crystal	space group	observed	method	atomic volume [Å^3/atom]
PrEuTiO4	Cc, No. 9	-	r2SCAN+U	13.9
Al2SnO5	Pnna, No. 52	-	r2SCAN+rVV10	9.8
TiGa2Sn2	Amm2, No. 38	-	r²SCAN	21.5
NiSi2O5	P1, No. 1	-	r2SCAN+U	13.9
Nb7C2	C2/m, No. 12	-	r²SCAN	15.5
IrAl2	Fm-3m, No. 225	-	r²SCAN	16.7
Ba2AgTaO5	Cmcm, No. 63	-	r²SCAN	16.2
Ir2Si3	P-3m1	-	r²SCAN	14.5
Y2MgO4	C2/m, No. 12	-	r²SCAN	13.1
Ho4Ga2AlSi2	C2/m, No. 12	-	r²SCAN	21.2
BeAl2GeN4	Pc, No. 7	-	HSE	9.8
VNi3	Pmmn, No. 59	VNi3 (I4/mmm): volume 11.31 Å³/atom (diffraction)	r²SCAN	10.9